Computed values

Compound & Symmetry & System & Functional & Remark & Result & lab value \\
\hline
rhombohedral Pb$_{6}$ZnTe$_{7}$ & R$\bar{3}$m & - & DFT (r2SCAN) & doubtful: it includes the strain energy of another functional's geometry & heat of formation -0.4 eV atom⁻¹ & - \\
orthorhombic ZnScAlO$_{4}$ & Imma & in the ZnGaAlO$_{4}$ lattice & MACE-MPA-0+D3(BJ) (machine-learned potential) & - & isotropic shear modulus μ (Hill approximation) 76.40 GPa; Young's modulus E in the Hill approximation 207.1 GPa; Hill-averaged Poisson ratio 0.356; longitudinal wave velocity of the polycrystalline aggregate 8.489 km s⁻¹; speed of sound (shear waves, polycrystal) 4.019 km s⁻¹; Θ$_{D}$ (elastic) 622.9 K & - \\
HgSn2 & Fm-3m & - & MACE-MPA-0 (machine-learned potential) & - & C$_{11}$ 36.05 GPa; C$_{12}$ 38.19 GPa; C$_{44}$ -10.90 GPa & - \\
CoPt3Ni2 & P2/m & - & EAM (force field) & - & lowest q = 0 optical phonon frequency ν$_{opt}$ (minus sign if imaginary) 55.60 cm^-1 & - \\
hexagonal BaIn$_{2}$SbP & P6$_{3}$mc & - & DFT-PBE & - & calculated density 5.220 g/cc; average nearest-neighbor distance 2.907 Å; lattice constant a 4.475 Å; unit-cell edge length c 19.07 Å; mean distance between the barium site and the 6 closest atoms 3.397 Å & - \\
gallium(II) selenide & - & nanosheet, biaxial strain ε$_{∥}$ = +1.6% & GLLB-SC & - & calculated band gap E$_{g}$ 2.9 eV & - \\
O6Pb2RuSn & Pmm2 & - & DFT-PBE & - & calculated density 8.901 g/cc; average nearest-neighbor distance 2.115 Å; lattice constant a 4.053 Å; b-axis lattice constant 8.266 Å; unit-cell edge length c 4.066 Å; mean distance between the ruthenium site and the 5 closest atoms 2.019 Å & - \\
hexagonal Ta$_{3}$Al$_{3}$C$_{5}$ & P6$_{3}$/mmc & - & DFT-PBEsol & - & calculated density 9.347 g/cc; average nearest-neighbor distance 2.082 Å; lattice constant a 3.243 Å; unit-cell edge length c 26.68 Å; mean distance between the tantalum site and the 6 closest atoms 2.284 Å & - \\
rhombohedral ordered Ga$_{0.5}$Al$_{0.5}$Sb & R3m & - & DFT-PBEsol & without LO-TO splitting & maximum zone-center phonon frequency (no LO-TO splitting) 317 cm^-1 & - \\
rhombohedral ordered Ge$_{0.25}$Si$_{0.75}$ & R3m & +4.5% isotropic strain within the (0001) plane & PET-MAD-S 1.6 (machine-learned potential) & - & average volume per atom 22 A^3/atom & - \\
cubic tetranickel nitride & - & -1% isotropic strain within the (110) plane & MACE-MPA-0 (machine-learned potential) & - & average volume per atom 10 A^3/atom & - \\
platinum & - & - & TPSS & - & average volume per atom 15 A^3/atom & volume = 15.08 Å³/atom (diffraction) \\
Ruddlesden-Popper distrontium titanate & - & -2% isotropic strain within the (110) plane & PET-OMat-S (machine-learned potential) & - & average volume per atom 14 A^3/atom & unstrained Sr2TiO4 (I4/mmm): volume = 13.58 Å³/atom (diffraction) \\
ZrSiC2 & P3m1 & - & PET-MAD-S 1.6 (machine-learned potential) & - & average volume per atom 13 A^3/atom & - \\
palladium & - & -1% isotropic strain within the (001) plane & DFT (r2SCAN) & - & average volume per atom 15 A^3/atom & unstrained Pd (Fm-3m): volume = 14.75 Å³/atom (diffraction) \\
orthorhombic TiMo$_{2}$NbO$_{8}$ & Cmm2 & - & PET-OMat-S (machine-learned potential) & doubtful: it relaxed to a cell whose proportions differ from the given one's by over 8% & average volume per atom 12 A^3/atom & - \\
tetragonal ordered Ge$_{0.9}$Si$_{0.1}$ & I$\bar{4}$m2 & strained +1.5% in shear between [100] and [001] & DFT-PBEsol & - & average nearest-neighbor distance 2.434 Å; d$_{min}$(Ge–first shell) 2.408 Å; longest center-to-vertex distance in the Ge coordination polyhedron 2.463 Å & - \\
HgZnSeTe & R3m & -3% biaxial strain in the (10-10) plane & DFT (r2SCAN) & - & lowest q = 0 optical phonon frequency ν$_{opt}$ (minus sign if imaginary) 17.47 cm^-1 & - \\
orthorhombic BaSnZr$_{2}$O$_{6}$ & Pmm2 & - & PBE0@PBE & - & calculated minimum direct band gap 4.889 eV & - \\
orthorhombic PdFePt$_{2}$Ni$_{4}$ & Pmmm & - & DFT-PBEsol & - & net magnetic moment μ 0.8 Bohr magnetons per atom & - \\
cubic Hf$_{3}$NbC$_{4}$ & Pm$\bar{3}$m & - & MACE-MPA-0 (machine-learned potential) & - & lowest q = 0 optical phonon frequency ν$_{opt}$ (minus sign if imaginary) 146.2 cm^-1 & - \\
tetragonal HfGeSi$_{2}$O$_{8}$ & I$\bar{4}$m2 & - & SevenNet-0 (machine-learned potential) & - & lowest q = 0 optical phonon frequency ν$_{opt}$ (minus sign if imaginary) -117.9 cm^-1 & - \\
rhombohedral PbZnS$_{2}$ & R$\bar{3}$m & - & DFT-PBEsol & - & heat of formation -0.5 eV atom⁻¹ & - \\
monoclinic Hf$_{5}$TiN$_{6}$ & C2/m & - & DFT (LDA) & - & D(E) averaged from about 0.4 eV below to about 0.4 eV above E$_{F}$ 0.328 states/eV per atom & - \\
tetragonal SrPbTi$_{2}$O$_{6}$ & P4/mmm & ε$_{biax}$ = +2% in the (001) plane, all other strains zero & DFT (r2SCAN) & - & calculated minimum direct band gap 2.306 eV & - \\
tetragonal LuBiSc$_{2}$O$_{6}$ & P4/mmm & - & MACE-MPA-0 (machine-learned potential) & - & lowest q = 0 optical phonon frequency ν$_{opt}$ (minus sign if imaginary) -238.5 cm^-1 & - \\
HgV2P4O14 & P-1 & -2% biaxial strain in the (010) plane & AM05 & - & net magnetic moment μ 0.1 Bohr magnetons per atom & - \\
2H-tungsten(IV) selenide & - & +3.6% isotropic strain within the (0001) plane & r²SCAN+rVV10 & - & average volume per atom 22 A^3/atom & unstrained WSe2 (P63/mmc): volume = 20.26 Å³/atom (diffraction) \\
tetragonal Co$_{2}$NiSi$_{6}$ & I4/mmm & ε$_{biax}$ = +2.4% in the (001) plane, all other strains zero & DFT (LDA) & - & D(E) averaged from about 0.2 eV below to about 0.2 eV above E$_{F}$ 0.287 states/eV per atom & - \\
AlB2-type magnesium diboride & P6/mmm & [1$\bar{1}$00] axis strained uniaxially by +4.5% & PBEsol+D3(BJ) & - & total density of states (TDOS) at E$_{F}$ 0.228 states/eV per atom; mean carrier speed at the Fermi energy 8.704 10⁵ m/s; strain energy 23.55 meV per atom; stress along the uniaxial loading direction (positive for tension) 18.17 GPa & - \\
rhombohedral ordered Ga$_{0.4}$Al$_{0.6}$As$_{0.8}$Sb$_{0.2}$ & R3m & +2.4% isotropic strain within the (10$\bar{1}$0) plane & DFT-PBE & - & strain energy 10.35 meV per atom; mean biaxial stress (tension positive) 2.748 GPa & - \\
indium(III) antimonide & - & - & DFT (r2SCAN) & - & isotropic shear modulus μ (Hill approximation) 22.41 GPa; Young's modulus E in the Hill approximation 57.33 GPa; C$_{11}$ 63.20 GPa; C$_{12}$ 33.24 GPa; C$_{44}$ 29.37 GPa; Hill-averaged Poisson ratio 0.279 & shear modulus = 22.1 GPa (isotropic average of measured elastic constants), Young's modulus = 61.9 GPa (zincblende, isotropic polycrystal average), C11 = 64.72 GPa (single crystal, 300 K), C12 = 37.35 GPa (zincblende, 298 K), C44 = 30.2 GPa (cubic, single crystal, 298 K), Poisson's ratio = 0.27 (sphalerite) \\